Simulation summary

MACE-MPA-0 (machine-learned potential) run on Zr₂CN (space group #123), -1.5% uniaxial strain along [001] finished: volume = 12.5 Å³ per atom
r²SCAN run on TiSiP₂O (space group #9) (remark: doubtful: it includes the strain energy of another functional's geometry) finished: energy of formation = -1.05 eV per atom
r²SCAN run on SbNbTe4 (space group P-6m2), +1.2% uniaxial strain along [1-100] finished: calculated band gap = 0.00 eV
PET-OMAD-S (machine-learned potential) run on TaNbC (space group P3m1) finished: volume = 13.7 Å³ per atom
GGA-PBEsol run on MnFeCo₂ (space group #44), -1.2% biaxial strain in the (001) plane finished: longest distance from Fe to its first shell of neighbours = 2.833 Å, strain normal to the (001) plane = 0.610 %
PET-MAD-S 1.6 (machine-learned potential) run on ScGaN₂ (space group #156), at 3 GPa finished: volume = 12.6 Å³ per atom
PET-OMAD-S (machine-learned potential) run on Sb₂Te₂Se, two-dimensional crystal, +2% biaxial strain in its plane finished: energy relative to the unstrained cell = 2.882 meV/atom, mean in-plane stress, positive in tension = 0.522 N/m
GGA-PBEsol run on YHF (space group #216), at 12 GPa finished: volume = 11.5 Å³ per atom
GGA-PBE run on IrCoSi2 (space group Pmc21) finished: density of states within about 0.2 eV of the Fermi level = 0.343 states/eV per atom
HSE03 run on LaVO3 (space group Pm-3m) (remark: doubtful) finished: largest spin moment on one atom = 1.774 μB [measured: LaVO3 (phase not stated): ordered moment 1.3 μB (for V, C-type antiferromagnetic phase, approximate)]
MACE-MPA-0+D3(BJ) (machine-learned potential) run on YAlO3 (space group R-3c) (remark: doubtful: the cell is unstable against strain in DFT) finished: bulk modulus = 201 GPa [measured: YAlO3 (Pnma): bulk modulus 204 GPa (room-temperature measured value quoted from Poirier)]
MACE-MPA-0 (machine-learned potential) run on AlLuO3 (space group P3m1) finished: volume = 12.4 Å³ per atom